Simulation summary

Within PBE, tetragonal TaSbO5 [#107] is found to have a lattice constant a of 5.335 Å, a lattice constant c of 9.315 Å, a density of 4.795 g/cm³ and a mean distance to the nearest neighbour of 1.914 Å.
Within PBE, orthorhombic HfSi2O6 [#21] (-2.4% biaxial strain in the (100) plane) is found to have a mean electron mass of 0.56 m_e.
L12 Fe3Ga (+0.75% biaxial strain in the (001) plane) was studied in PBEsol, where its net moment equals 1.72 μB/atom.
monoclinic PbSi3C3Sn [#8] was studied in rSCAN, where its density of states within about 0.2 eV of the Fermi level equals 0.217 states/eV per atom.
Experiment gives AlSb (F-43m) a highest zone-centre phonon of 319 cm⁻¹ (infrared reststrahlen reflectivity). AlSb [F-43m] was studied in rSCAN (remark: without LO-TO splitting), where its top optical phonon equals 315 cm-1.
rhombohedral ordered AlP0.2As0.8 [#160] was studied in GFN1-xTB (tight binding), where its shear modulus (Hill average) equals 29.46 GPa, its Young's modulus (Hill average) equals 77.18 GPa, its elastic constant C11 equals 114.7 GPa, its elastic constant C12 equals 48.30 GPa, its elastic constant C13 equals 40.19 GPa and its elastic constant C33 equals 122.5 GPa.
hexagonal B2NSb [#187] was studied in rev-vdW-DF2 (remark: doubtful), where its lattice constant c equals 6.414 Å.
SrCaVO4 [I4mm] (-2.4% uniaxial strain along [001], other dimensions held) was studied in revPBE, where its calculated band gap equals 0.00 eV.